Simulation summary

[HSE] NiCuAl2 (P4/mmm), +1% biaxial strain in the (001) plane: cell volume per atom = 13 Å³ per atom
[PET-MAD-S 1.6 (machine-learned potential)] K₄OBr₂ (No. 139), +2% uniaxial deformation along [110]: cell volume per atom = 32 Å³ per atom [expt.: unstrained K4OBr2 (I4/mmm): volume 31.25 Å³/atom (diffraction)]